Calculated properties

With r2SCAN, we obtain for orthorhombic InGa3PBi3 (space group Pmm2) a formation energy of -0.1 eV per atom. Calculations on CaZrP2O8 (space group C2/m) with HSE06 yield a computed band gap of 5.5 eV. With PET-OMAD-S (machine-learned potential), we obtain for Ge9Sn5 (space group R3m) a formation energy of 0.0 eV per atom. Calculations on trigonal CsLiNiF6 (space group P312) with HSE06 yield a density of 3.470 g/cm³, a mean distance to the nearest neighbour of 1.935 Å, a lattice constant a of 5.153 Å, a lattice constant c of 6.504 Å and a mean distance from the Ni site to its 6 nearest neighbours of 1.771 Å. With r2SCAN, we obtain for rhombohedral ordered Sc0.5In0.5N (space group R-3m) a mean electron effective mass of 0.73 electron masses. With r2SCAN, we obtain for monoclinic ordered BaGa2Se0.5S1.5Te2 (space group Pm) (remark: doubtful: two programs disagree under PBEsol) a mean distance from S to its 2 nearest neighbours of 2.309 Å. Calculations on GaAl2N3 (space group Imm2) (+0.75% uniaxial strain along [001]) with PBEsol yield a static dielectric constant of 9. Calculations on TaVAl (space group Imma) with PBEsol yield a volume of 15 Å³ per atom. With HSE06, we obtain for AlB2-type zirconium boride a volume of 10 Å³ per atom. In the lab, ZrB2 (P6/mmm) shows a volume of 10.18 Å³/atom (diffraction). With PBEsol, we obtain for cubic Ag3TeO4F (space group P-43m) a formation energy of -0.5 eV per atom. With HISS, we obtain for hexagonal tantalum diarsenide (TaAs2) (space group P6422) a volume of 16 Å³ per atom. Calculations on Sc6Pd4AlIn (space group I4/mmm) with r2SCAN yield a density of 6.112 g/cm³, a mean distance to the nearest neighbour of 2.860 Å, a lattice constant a of 4.676 Å, a lattice constant c of 20.80 Å and a mean distance from the Pd site to its 8 nearest neighbours of 2.853 Å.